First-principles data

Calculations on a sheet of VReS4 (+1% biaxial strain in its plane) with BLYP yield an E_vac − E_VBM of 5.35 eV.

With DFT (PBE), we obtain for TaTiN₂ (Cm) (Imm2 ordering, 62% unlike pairs) a density of states within about 0.4 eV of the Fermi energy of 0.580 states/eV per atom.

Calculations on PbSiGe₂ (P3m1) ((0001) plane strained biaxially by +3%, remaining dimensions unchanged) with DFT (PBEsol) yield a calculated electronic band gap of 0.00 eV.

Calculations on ordered CdS₀.₅Te₀.₅ (P4̄m2) ((110) plane strained biaxially by +1.5%, remaining dimensions unchanged) with DFT (LDA) yield a lowest zone-center optical phonon frequency (negative if imaginary) of 41.62 cm⁻¹.

With DFT (PBEsol), we obtain for a sheet of WSe2 an E_vac − E_CBM of 3.47 eV.

Calculations on CdZn₂In₂O₆ (R3m) (biaxial ε_∥ = +0.8%, (112̄0) plane) with SevenNet-l3i5 (machine-learned potential) yield a strain energy per atom of 0.887 meV per atom and an avg. in-plane stress (+ = tension) of 1.271 GPa.

Calculations on ordered W₀.₅Mo₀.₅S₀.₂₅Se₁.₇₅ (Cm) with GFN1-xTB (tight binding) yield a volume per atom of 19.1 Å³/atom.

Calculations on TiCo₆Al₆ (P6/mmm) with SevenNet-l3i5 (machine-learned potential) yield a formation enthalpy of -0.46 eV per atom.

Calculations on Ti₂TaMo₃ (Cmmm) with EAM (force field) yield a volume per atom of 16.6 Å³/atom.

Calculations on SnGe₆Pb (P3m1) with SevenNet-0 (machine-learned potential) yield a volume per atom of 27.9 Å³/atom.

Calculations on SnZn₃Te₄ (P4/mmm) with DFT (LDA) yield a density of states within about 0.2 eV of the Fermi energy of 0.306 states/eV per atom.

Calculations on AgLaO₂ (R3̄m) with DFT (PBE) yield an electron effective mass of 0.39 m_e.

With DFT (PBEsol), we obtain for wurtzite GaP a VRH shear modulus G of 52.65 GPa, a Young's modulus E in the Hill approximation of 130.7 GPa, a c11 of 161.1 GPa, a c12 of 53.22 GPa and a c13 of 35.21 GPa. Experimentally, GaP (F-43m) has a Young's modulus of 139 GPa (polycrystal, 298 K). Experimentally, GaP (zincblende, F-43m) has a shear modulus of 58 GPa (isotropic polycrystal average).

With HSEsol, we obtain for Pb2FeNbO6 (Pmm2) (spins ferromagnetic) a largest single-site spin moment (m_max) of 4.243 μ_B. In the lab, PbFe0.5Nb0.5O3 (alloy, rhombohedral perovskite, R3) shows an ordered moment of 0.8 μB (polycrystal, for Fe, 77 K, neutron diffraction).

Calculations on B2 ZrRu (Pm3̄m) (P = 12 GPa) with DFT (PBE) yield a volume per atom of 16.4 Å³/atom. Experimentally, ZrRu (Pm-3m) at ambient pressure has a volume of 17.16 Å³/atom (diffraction).

With DFT (LDA), we obtain for MgZn2O3 (Cm) (-0.75% biaxial strain in the (001) plane) a strain energy per atom of 0.911 meV per atom and an avg. in-plane stress (+ = tension) of -1.352 GPa.